Simulation summary

formula; space group; case; method; remark; result; measured
CeMg2Si2-type BaPd₂As₂; -; neutral Pd vacancy, 30 atoms per supercell; r²SCAN; -; "mean outward shift of the defect site's first shell of neighbours -0.028 Å; largest shift of a host atom 0.059 Å"; -
(001)-oriented tantalum diarsenide surface; C2/m; 13.5 Å thin film; RPBE; -; work function 4.81 eV; -
CoFe; R-3m; -; GGA-PBEsol; -; largest spin moment on one atom 2.814 μB; CoFe (Pm-3m): ordered moment = 2.9 μB (for Fe, ordered alloy, neutron diffraction and magnetometer)
Au₃PS₃; R3c; neutral P vacancy, vs. pure elements, 28 atoms/cell; PET-OMat-S (machine-learned potential); -; defect formation energy 2.27 eV; -
PdPtSe₄O₁₀; P-1; -; PW91; doubtful: it includes the strain energy of another functional's geometry; energy of formation -0.68 eV/atom; -
(110)-oriented iridium oxide surface; P4₂/mnm; 9.6 Å thin film; RPBE; doubtful: it includes the strain energy of another functional's geometry; surface energy 1.27 J/m2; -
(001)-oriented rocksalt zirconium nitride surface; -; 11.4 Å thin film; optB86b-vdW; -; calculated band gap 0.00 eV; bulk ZrN (Fm-3m): band gap = 0 eV (a metal, no gap)
(110)-oriented body-centered cubic tungsten surface; -; 11.2 Å thin film; GGA-PBEsol; -; density of states within about 0.2 eV of the Fermi level 0.705 states/eV per atom; -